Simulation summary

Q: What does PBEsol give for TiRu2Ga (space group P4/mmm) (on the lattice of TiRu2Al)?
A: The average DOS within approximately ±0.2 eV of the Fermi level is 0.601 states/eV per atom, the average Fermi velocity is 3.945 10⁵ m/s, the direction-averaged Drude plasma frequency is 4.977 eV, the free-carrier plasma energy in the ab plane is 4.410 eV, the c-axis Drude plasma frequency is 5.952 eV and the directionally averaged resistivity–mean free path product is 9.997 10⁻¹⁶ Ω m².

Task: estimate the PBEsol result for TaMo2CN2 (space group P3m1) (on the lattice of TaNb2CN2).
Answer: average DOS within approximately ±0.2 eV of the Fermi level 0.338 states/eV per atom, direction-averaged Drude plasma frequency 3.768 eV, free-carrier plasma energy in the ab plane 4.174 eV, c-axis Drude plasma frequency 2.786 eV, directionally averaged resistivity–mean free path product 14.88 10⁻¹⁶ Ω m² and (ρλ)_ab 12.56 10⁻¹⁶ Ω m²

Task: estimate the PBE result for MgSc (space group Pm-3m) (on the lattice of MgLa).
Answer: average DOS within approximately ±0.2 eV of the Fermi level 1.469 states/eV per atom and average Fermi velocity 3.072 10⁵ m/s

Task: estimate the PBE result for BaCd (space group Pm-3m).
Answer: average DOS within approximately ±0.2 eV of the Fermi level 0.736 states/eV per atom and average Fermi velocity 6.111 10⁵ m/s

Task: estimate the r²SCAN result for LiPd (space group P-6m2).
Answer: average DOS within approximately ±0.2 eV of the Fermi level 0.281 states/eV per atom, average Fermi velocity 8.111 10⁵ m/s, direction-averaged Drude plasma frequency 6.261 eV, free-carrier plasma energy in the ab plane 7.265 eV, c-axis Drude plasma frequency 3.469 eV and directionally averaged resistivity–mean free path product 12.27 10⁻¹⁶ Ω m²

Q: What does PBEsol give for D022 TaNi$_3$?
A: The average DOS within approximately ±0.2 eV of the Fermi level is 0.374 states/eV per atom, the average Fermi velocity is 4.372 10⁵ m/s, the direction-averaged Drude plasma frequency is 4.275 eV, the free-carrier plasma energy in the ab plane is 4.476 eV, the c-axis Drude plasma frequency is 3.840 eV and the directionally averaged resistivity–mean free path product is 13.26 10⁻¹⁶ Ω m².

Q: What does WC give for CdO (space group Fm-3m) (at 4 GPa) (remark: doubtful)?
A: The average DOS within approximately ±0.2 eV of the Fermi level is 0.042 states/eV per atom.

Q: What does revPBE give for Ca$_2$N (space group R-3m) (+1.5% biaxial strain in the (0001) plane)?
A: The average DOS within approximately ±0.2 eV of the Fermi level is 0.296 states/eV per atom, the average Fermi velocity is 4.786 10⁵ m/s, the direction-averaged Drude plasma frequency is 2.709 eV, the free-carrier plasma energy in the ab plane is 3.259 eV, the c-axis Drude plasma frequency is 0.879 eV and the directionally averaged resistivity–mean free path product is 32.73 10⁻¹⁶ Ω m².
Experimentally, unstrained Ca2N (R-3m) has a plasma energy of 2.78 eV (Drude-Lorentz fit to reflectivity).

Task: estimate the PBE+D3 result for KAu$_2$ (space group P6/mmm).
Answer: average DOS within approximately ±0.2 eV of the Fermi level 0.205 states/eV per atom and average Fermi velocity 10.01 10⁵ m/s

Q: What does r²SCAN give for NbAl (space group I4$_1$/amd)?
A: The average DOS within approximately ±0.2 eV of the Fermi level is 0.523 states/eV per atom, the average Fermi velocity is 4.720 10⁵ m/s, the direction-averaged Drude plasma frequency is 4.475 eV, the free-carrier plasma energy in the ab plane is 3.785 eV, the c-axis Drude plasma frequency is 5.604 eV and the directionally averaged resistivity–mean free path product is 12.96 10⁻¹⁶ Ω m².

Task: estimate the r²SCAN result for rock-salt HfC (space group Fm-3m) (+3% shear strain between [001] and [110]).
Answer: average DOS within approximately ±0.2 eV of the Fermi level 0.125 states/eV per atom, direction-averaged Drude plasma frequency 3.685 eV, directionally averaged resistivity–mean free path product 27.73 10⁻¹⁶ Ω m², energy relative to the unstrained structure 6.560 meV per atom and σ$_{shear}$ 5.592 GPa

Q: What does LDA give for Nb2CSn MAX phase (space group P63/mmc)?
A: The average DOS within approximately ±0.2 eV of the Fermi level is 0.426 states/eV per atom.

Q: What does PBEsol give for L21 HfNi$_2$Ga (on the lattice of TaNi2Ga)?
A: The average DOS within approximately ±0.2 eV of the Fermi level is 0.680 states/eV per atom, the average Fermi velocity is 3.618 10⁵ m/s and the largest on-site spin moment is 0.000 μB.

Q: What does PBEsol give for NbC2 (space group P6/mmm)?
A: The average DOS within approximately ±0.2 eV of the Fermi level is 0.443 states/eV per atom and the average Fermi velocity is 8.412 10⁵ m/s.

Task: estimate the r²SCAN result for Zr$_2$Mo$_2$CN (space group I-4m2) (on the lattice of Ti2Mo2CN).
Answer: average DOS within approximately ±0.2 eV of the Fermi level 0.606 states/eV per atom, direction-averaged Drude plasma frequency 3.520 eV, free-carrier plasma energy in the ab plane 3.841 eV, c-axis Drude plasma frequency 2.768 eV, directionally averaged resistivity–mean free path product 13.69 10⁻¹⁶ Ω m² and (ρλ)_ab 12.08 10⁻¹⁶ Ω m²

Task: estimate the LDA result for MgAgBi (space group F-43m) (on the lattice of MgAgSb).
Answer: average DOS within approximately ±0.2 eV of the Fermi level 0.184 states/eV per atom and average Fermi velocity 8.700 10⁵ m/s

Q: What does AM05 give for ScRu (space group Pm-3m) (on the lattice of TiRu)?
A: The average DOS within approximately ±0.2 eV of the Fermi level is 0.721 states/eV per atom, the average Fermi velocity is 6.152 10⁵ m/s, the Voigt–Reuss–Hill shear modulus is 87.71 GPa, the E$_{VRH}$ is 235.7 GPa, the stiffness matrix element C11 is 392.1 GPa and the stiffness matrix element C12 is 180.9 GPa.
In the lab, unstrained ScRu (B2, Pm-3m) shows a Young's modulus of 155 GPa.

Q: What does PBE give for LaAuGe (space group P6$_3$mc) (-0.75% biaxial strain in the (0001) plane) (remark: doubtful)?
A: The average DOS within approximately ±0.2 eV of the Fermi level is 0.177 states/eV per atom.

Q: What does r²SCAN give for D019 Ti$_3$In (remark: doubtful)?
A: The average DOS within approximately ±0.2 eV of the Fermi level is 0.758 states/eV per atom.

Task: estimate the r²SCAN result for face-centered cubic Al (+1.6% biaxial strain in the (111) plane).
Answer: average DOS within approximately ±0.2 eV of the Fermi level 0.361 states/eV per atom, average Fermi velocity 15.22 10⁵ m/s, direction-averaged Drude plasma frequency 12.40 eV, free-carrier plasma energy in the ab plane 12.52 eV, c-axis Drude plasma frequency 12.18 eV and directionally averaged resistivity–mean free path product 5.296 10⁻¹⁶ Ω m²
Measurements on unstrained Al (Fm-3m) find a plasma energy of 14.9 eV, a plasma energy of 15.3 eV (Drude fit to optical data), a plasma energy of 12.5 eV (by fitting optical data) and a product of resistivity and mean free path of 7.6 10⁻¹⁶ Ω m² (single crystal, by Fuchs' model, residual resistivity against thickness).

Q: What does r²SCAN give for BaAl4 (space group I4/mmm)?
A: The average DOS within approximately ±0.2 eV of the Fermi level is 0.243 states/eV per atom.

Task: estimate the r²SCAN result for TaC (space group P-62m).
Answer: average DOS within approximately ±0.2 eV of the Fermi level 0.549 states/eV per atom, direction-averaged Drude plasma frequency 2.929 eV, free-carrier plasma energy in the ab plane 2.833 eV, c-axis Drude plasma frequency 3.113 eV, directionally averaged resistivity–mean free path product 15.38 10⁻¹⁶ Ω m² and (ρλ)_ab 17.30 10⁻¹⁶ Ω m²
Experiment gives TaC (Fm-3m) a plasma energy of 7.9 eV (fit to optical phase data).

Q: What does PBE give for Pd (space group Fm-3m) (+0.75% biaxial strain in the (001) plane)?
A: The average DOS within approximately ±0.2 eV of the Fermi level is 2.128 states/eV per atom, the average Fermi velocity is 2.927 10⁵ m/s, the direction-averaged Drude plasma frequency is 7.422 eV, the free-carrier plasma energy in the ab plane is 7.410 eV, the c-axis Drude plasma frequency is 7.446 eV and the directionally averaged resistivity–mean free path product is 4.071 10⁻¹⁶ Ω m².
In experiments on unstrained Pd (Fm-3m), the plasma energy is 6.5 eV (crystalline, Drude fit) and the plasma energy is 5.46 eV (Drude fit by eye to infrared optical constants).

Task: estimate the PBEsol result for B2 TiRu (+3% biaxial strain in the (110) plane, other dimensions held).
Answer: average DOS within approximately ±0.2 eV of the Fermi level 0.257 states/eV per atom, average Fermi velocity 6.847 10⁵ m/s, direction-averaged Drude plasma frequency 4.525 eV, directionally averaged resistivity–mean free path product 16.51 10⁻¹⁶ Ω m², energy relative to the unstrained structure 39.25 meV per atom and ⟨σ$_∥$⟩ (tension positive) 13.85 GPa